| compound | space group | case | theory | remark | result | measured |
|---|---|---|---|---|---|---|
| In5AlAs3Sb3 | P3m1 | - | DFT (LDA) | - | E_form -0.16 eV per atom | - |
| V3Se2 | I4/mmm | - | DFT (LDA) | - | volume 15.6 Å³/atom | - |
| BaO | P63/mmc | starting from the wurtzite structure | rigid-ion Morse (force field) | - | volume 25.9 Å³/atom | - |
| HfVC | Pmn21 | - | PET-OMat-S (machine-learned potential) | - | Voigt–Reuss–Hill shear modulus 101.0 GPa; modulus of elasticity (Hill average) 257.3 GPa; Poisson's ratio (Voigt–Reuss–Hill average) 0.274; longitudinal sound speed in the polycrystalline material 5.757 km s⁻¹; transverse elastic wave velocity in the polycrystal 3.213 km s⁻¹; Debye temperature from elastic constants 445.5 K | - |
| CsRbV2As4 | F-43m | - | DFT (r2SCAN) | - | D(E) averaged from about 0.2 eV below to about 0.2 eV above EF 0.522 states/eV per atom | - |
| AgInS2 | P-4m2 | - | RPA@r2SCAN | - | E_form -0.60 eV per atom | - |
| Ti3Mo2Ge3C8 | P3m1 | in the Ti3Mo2Si3C8 lattice | BEEF-vdW | - | computed band gap 0.00 eV | - |
| MnPd2In | Fm-3m | -0.75% biaxial strain in the (001) plane | DFT-PBEsol | - | net magnetic moment μ 1.04 μB per atom | - |
| Cd3Pd3Zn2 | Immm | - | r2SCAN+rVV10 | - | volume 16.0 Å³/atom | - |
| Hf3SnO8 | P-43m | - | LDA (VWN) | - | computed lowest direct band-gap energy E_dir 3.946 eV | - |
| NbPtAl | F-43m | - | DFT-PBEsol | - | lowest zone-centre optic mode frequency (negative when imaginary) 214.2 cm⁻¹; lattice thermal conductivity (κxx + κyy + κzz)/3 at 300 K 36.17 W m⁻¹ K⁻¹; directionally averaged lattice thermal conductivity at 300 K without isotope scattering 36.39 W m⁻¹ K⁻¹ | - |
| InSbS4 | I-4 | - | DFT (r2SCAN) | - | volume 28.8 Å³/atom | - |
| Cd2SnSiAs4 | I-4 | - | revM11 | - | computed band gap 4.51 eV | - |
| PdPt3Te4 | C2/m | - | HSE03 | - | D(E) averaged from about 0.2 eV below to about 0.2 eV above EF 0.437 states/eV per atom | - |
| NaLaSe2 | R-3m | - | DFT-PBEsol | - | crystal density 4.797 g/cm3; average nearest-neighbor distance ⟨dNN⟩ 3.005 Å; lattice parameter a 4.329 Å; c 20.47 Å; average distance from the Na site to its 6 nearest neighbors 3.069 Å | a = 4.35, c = 20.808 Å (powder X-ray diffraction) |
| CdZn4S3Te2 | R3m | +1.5% biaxial strain parallel to (11-20), zero out-of-plane strain | PET-OMAD-S (machine-learned potential) | without LO-TO splitting | maximum zone-center phonon frequency (no LO-TO splitting) 313 cm⁻¹ | - |